Calculated properties

- tetragonal LiBa2AlSi2 (P-4m2): GGA-PBE average volume per atom 26.1 Å³/atom
- orthorhombic KCuCo2Se3 (Fmmm): r²SCAN average volume per atom 22.7 Å³/atom
- α-Pt2Si, nonmagnetic calculation: r²SCAN average volume per atom 15.4 Å³/atom [experiment: Pt2Si (I4/mmm): volume 15.49 Å³/atom (diffraction)]
- orthorhombic EuLuCuS3 (Cmcm): r²SCAN average volume per atom 20.5 Å³/atom
- rhombohedral ThP2O7 (R-3): r2SCAN+rVV10 average volume per atom 18.8 Å³/atom
- BaMgGe (P4/nmm): GGA-PBE average volume per atom 29.2 Å³/atom [experiment: volume 28.42 Å³/atom (diffraction)]
- trigonal TiVS2 (P-3m1): r²SCAN average volume per atom 15.5 Å³/atom
- hexagonal TaNbS4 (P-6m2): rev-vdW-DF2 average volume per atom 19.0 Å³/atom